Crystal, Symmetry, Theory, Remark, Result, observed
TaW₅Rh₂ intermetallic, "P4̄m2, tetragonal", MACE-MPA-0 (machine-learned potential), -, shear modulus (Hill average) 105.5 GPa; Young's modulus (Hill average) 284.9 GPa; elastic constant C11 543.0 GPa; elastic constant C12 241.7 GPa; elastic constant C13 211.1 GPa; elastic constant C33 459.4 GPa, -
Cd₃ZnSeTe₃, "R3m, rhombohedral", Stillinger-Weber (force field), -, shear modulus (Hill average) 23.21 GPa; Young's modulus (Hill average) 60.14 GPa; elastic constant C11 82.38 GPa; elastic constant C12 33.68 GPa; elastic constant C13 30.81 GPa; elastic constant C33 85.82 GPa, -
TaRuAs, F-43m, PET-OMat-S (machine-learned potential), -, shear modulus (Hill average) 48.37 GPa; Young's modulus (Hill average) 133.0 GPa; elastic constant C11 224.2 GPa; elastic constant C12 154.4 GPa; elastic constant C44 60.17 GPa; Poisson's ratio (Hill average) 0.375, -
rubidium thorium gold sulfide Rb₂ThAu₂S₄, "C2/m, monoclinic", MACE-MPA-0+D3(BJ) (machine-learned potential), -, shear modulus (Hill average) 17.91 GPa; Young's modulus (Hill average) 46.08 GPa; Poisson's ratio (Hill average) 0.286; longitudinal speed of sound in a polycrystal 2.996 km/s; transverse speed of sound in a polycrystal 1.639 km/s; elastic Debye temperature 184.6 K, -
Ba2CaB2Se5S, P1, SevenNet-l3i5+D3(BJ) (machine-learned potential), -, shear modulus (Hill average) 12.93 GPa; Young's modulus (Hill average) 34.37 GPa; highest zone-centre vibration of the computed cell 843.6 cm⁻¹; energy of mixing from Ba2CaB2S6 and Ba2CaB2Se6 in the C2/m structure -0.159 meV/atom; Poisson's ratio (Hill average) 0.329; longitudinal speed of sound in a polycrystal 3.413 km/s, -
Fe₇Al₂ intermetallic, "P3̄m1, trigonal", EAM (force field), -, shear modulus (Hill average) 74.22 GPa; Young's modulus (Hill average) 191.4 GPa; elastic constant C11 266.6 GPa; elastic constant C12 104.2 GPa; elastic constant C13 89.45 GPa; elastic constant C33 266.7 GPa, -
strontium calcium gold antimonide SrCa₃Au₄Sb₄, "Fmm2, orthorhombic", PET-OMAD-S (machine-learned potential), -, shear modulus (Hill average) 26.23 GPa; Young's modulus (Hill average) 67.48 GPa; highest zone-centre vibration of the computed cell 187.8 cm⁻¹; Poisson's ratio (Hill average) 0.286; longitudinal speed of sound in a polycrystal 3.287 km/s; transverse speed of sound in a polycrystal 1.799 km/s, -
hafnium vanadium tungsten oxide HfV₂WO₁₀, "P4, tetragonal", PET-OMat-S (machine-learned potential), -, shear modulus (Hill average) 48.87 GPa; Young's modulus (Hill average) 126.2 GPa; elastic constant C11 215.0 GPa; elastic constant C12 39.72 GPa; elastic constant C13 49.08 GPa; elastic constant C33 200.8 GPa, -
HfNb₂Mo₃ intermetallic, "P4/mmm, tetragonal", PET-OMAD-S (machine-learned potential), -, shear modulus (Hill average) 42.98 GPa; Young's modulus (Hill average) 119.2 GPa; elastic constant C11 271.0 GPa; elastic constant C12 134.4 GPa; elastic constant C13 129.2 GPa; elastic constant C33 261.1 GPa, -
SrSnS2, P4/mmm, GGA-PBEsol, -, shear modulus (Hill average) 29.70 GPa; Young's modulus (Hill average) 76.04 GPa; elastic constant C11 99.46 GPa; elastic constant C12 55.03 GPa; elastic constant C13 18.18 GPa; elastic constant C33 137.1 GPa, -
HgCd3SSe3, Cm, Stillinger-Weber (force field), -, shear modulus (Hill average) 29.71 GPa; Young's modulus (Hill average) 75.59 GPa; highest zone-centre vibration of the computed cell 352.2 cm⁻¹; Poisson's ratio (Hill average) 0.272; longitudinal speed of sound in a polycrystal 3.916 km/s; transverse speed of sound in a polycrystal 2.191 km/s, -
akimotoite (MgSiO3), R-3, PET-OMAD-S (machine-learned potential), -, shear modulus (Hill average) 124.8 GPa; Young's modulus (Hill average) 308.9 GPa; elastic constant C11 427.2 GPa; elastic constant C12 142.1 GPa; elastic constant C13 76.78 GPa; elastic constant C33 346.6 GPa, "shear modulus 132 GPa (single crystal, Brillouin spectroscopy at room conditions), C11 472 GPa (ilmenite structure, 298 K), C12 168 GPa (ilmenite structure, 298 K), C13 70 GPa (ilmenite, single crystal), C33 382 GPa (ilmenite structure, 298 K); MgSiO3 (phase not stated): Young's modulus 90 GPa (ceramic)"
Ca8SeSTe6, Pmm2, PET-MAD-S 1.6 (machine-learned potential), -, shear modulus (Hill average) 10.14 GPa; Young's modulus (Hill average) 27.58 GPa; highest zone-centre vibration of the computed cell 248.8 cm⁻¹; Poisson's ratio (Hill average) 0.360; longitudinal speed of sound in a polycrystal 3.730 km/s; transverse speed of sound in a polycrystal 1.746 km/s, -
ScAlIr2, P4/mmm, PET-OMAD-S (machine-learned potential), -, shear modulus (Hill average) 101.6 GPa; Young's modulus (Hill average) 260.7 GPa; highest zone-centre vibration of the computed cell 333.3 cm⁻¹; Poisson's ratio (Hill average) 0.283; longitudinal speed of sound in a polycrystal 5.104 km/s; transverse speed of sound in a polycrystal 2.809 km/s, -
ScAl₂B₂N₅, "Imm2, orthorhombic", PET-OMat-S (machine-learned potential), -, shear modulus (Hill average) 87.81 GPa; Young's modulus (Hill average) 231.8 GPa; Poisson's ratio (Hill average) 0.320; longitudinal speed of sound in a polycrystal 9.832 km/s; transverse speed of sound in a polycrystal 5.062 km/s; elastic Debye temperature 804.4 K, -
MnPt₂ intermetallic, "Immm, orthorhombic", MACE-MPA-0 (machine-learned potential), not the ground state, shear modulus (Hill average) 67.52 GPa; Young's modulus (Hill average) 181.0 GPa; Poisson's ratio (Hill average) 0.340; longitudinal speed of sound in a polycrystal 4.134 km/s; transverse speed of sound in a polycrystal 2.035 km/s; elastic Debye temperature 275.2 K, -
AgLa₃Y₂ intermetallic, "P4/mmm, tetragonal", SevenNet-0 (machine-learned potential), -, shear modulus (Hill average) 5.19 GPa; Young's modulus (Hill average) 14.88 GPa; elastic constant C11 44.92 GPa; elastic constant C12 35.61 GPa; elastic constant C13 30.80 GPa; elastic constant C33 48.05 GPa, -
Cu₂ScAlS₃Se, "P1, triclinic", PET-MAD-S 1.6 (machine-learned potential), -, shear modulus (Hill average) 20.48 GPa; Young's modulus (Hill average) 56.24 GPa; Poisson's ratio (Hill average) 0.373; longitudinal speed of sound in a polycrystal 5.140 km/s; transverse speed of sound in a polycrystal 2.313 km/s; elastic Debye temperature 284.8 K, -
AgInSTe, "I2₁2₁2₁, orthorhombic", GGA-PBEsol, -, shear modulus (Hill average) 14.32 GPa; Young's modulus (Hill average) 39.21 GPa; Poisson's ratio (Hill average) 0.370; longitudinal speed of sound in a polycrystal 3.495 km/s; transverse speed of sound in a polycrystal 1.590 km/s, -
Mo₄Al intermetallic, "I4/m, tetragonal", PET-OMat-S (machine-learned potential), -, shear modulus (Hill average) 94.72 GPa; Young's modulus (Hill average) 247.9 GPa; elastic constant C11 328.4 GPa; elastic constant C12 150.7 GPa; elastic constant C13 160.6 GPa; elastic constant C33 342.4 GPa, -
CdHg2Zn2Se5, R3m, PET-OMAD-S (machine-learned potential), -, shear modulus (Hill average) 17.80 GPa; Young's modulus (Hill average) 48.11 GPa; elastic constant C11 79.51 GPa; elastic constant C12 39.54 GPa; elastic constant C13 38.72 GPa; elastic constant C33 95.50 GPa, -
zirconium gallium nitride Zr₃GaN, "Cmcm, orthorhombic", PET-OMat-S (machine-learned potential), -, shear modulus (Hill average) 81.03 GPa; Young's modulus (Hill average) 202.8 GPa; Poisson's ratio (Hill average) 0.251; longitudinal speed of sound in a polycrystal 5.953 km/s; transverse speed of sound in a polycrystal 3.432 km/s; elastic Debye temperature 439.0 K, -
ZrNbCN, "Pmma, orthorhombic", PET-OMat-S (machine-learned potential), -, shear modulus (Hill average) 132.4 GPa; Young's modulus (Hill average) 336.2 GPa; Poisson's ratio (Hill average) 0.269; longitudinal speed of sound in a polycrystal 7.530 km/s; transverse speed of sound in a polycrystal 4.232 km/s; elastic Debye temperature 615.8 K, -
Al₆AsSb₅, "Pmm2, orthorhombic", PET-MAD-S 1.6 (machine-learned potential), -, shear modulus (Hill average) 28.96 GPa; Young's modulus (Hill average) 73.50 GPa; Poisson's ratio (Hill average) 0.269; Vickers hardness (empirical estimate) 4.374 GPa; longitudinal speed of sound in a polycrystal 4.712 km/s; transverse speed of sound in a polycrystal 2.650 km/s, -
barium strontium arsenide BaSr₂As₂, "P3̄m1, trigonal", GGA-PBEsol, -, shear modulus (Hill average) 14.71 GPa; Young's modulus (Hill average) 38.00 GPa; elastic constant C11 59.84 GPa; elastic constant C12 28.91 GPa; elastic constant C13 26.61 GPa, -
LiAgAsCl₆, "C2, monoclinic", SevenNet-l3i5 (machine-learned potential), -, shear modulus (Hill average) 4.40 GPa; Young's modulus (Hill average) 10.68 GPa; Poisson's ratio (Hill average) 0.214; longitudinal speed of sound in a polycrystal 2.189 km/s; transverse speed of sound in a polycrystal 1.321 km/s; elastic Debye temperature 140.8 K, -
CaSiN₂, "I4̄2d, tetragonal", PET-OMat-S+D3(BJ) (machine-learned potential), -, shear modulus (Hill average) 71.68 GPa; Young's modulus (Hill average) 183.2 GPa; elastic constant C11 336.6 GPa; elastic constant C12 65.90 GPa; elastic constant C13 112.5 GPa; elastic constant C33 122.6 GPa, -
barium silver tin oxide BaAg₂SnO₄, "I222, orthorhombic", SevenNet-0 (machine-learned potential), -, shear modulus (Hill average) 17.73 GPa; Young's modulus (Hill average) 48.20 GPa; Poisson's ratio (Hill average) 0.359; longitudinal speed of sound in a polycrystal 3.534 km/s; transverse speed of sound in a polycrystal 1.657 km/s; elastic Debye temperature 215.1 K, -
SrAg2PbCl6, R-3, PET-OMat-S (machine-learned potential), -, shear modulus (Hill average) 5.37 GPa; Young's modulus (Hill average) 15.03 GPa; elastic constant C11 32.52 GPa; elastic constant C12 19.21 GPa; elastic constant C13 21.08 GPa; elastic constant C33 39.60 GPa, -
rubidium silver hydride RbAgH₃, "I4/mmm, tetragonal", PET-OMat-S (machine-learned potential), -, shear modulus (Hill average) 9.48 GPa; Young's modulus (Hill average) 22.66 GPa; elastic constant C11 25.95 GPa; elastic constant C12 -0.01 GPa; elastic constant C13 9.17 GPa; elastic constant C33 24.39 GPa, -
Rb2Cs2OBr2, I4/mmm, BLYP+D3, -, shear modulus (Hill average) 8.26 GPa; Young's modulus (Hill average) 21.45 GPa; elastic constant C11 36.71 GPa; elastic constant C12 7.94 GPa; elastic constant C13 9.85 GPa, -
rhombohedral AlF₃, -, GGA-PBEsol, -, shear modulus (Hill average) 62.57 GPa; Young's modulus (Hill average) 124.3 GPa; elastic constant C11 110.5 GPa; elastic constant C12 -41.03 GPa; elastic constant C13 29.06 GPa; elastic constant C33 169.3 GPa, -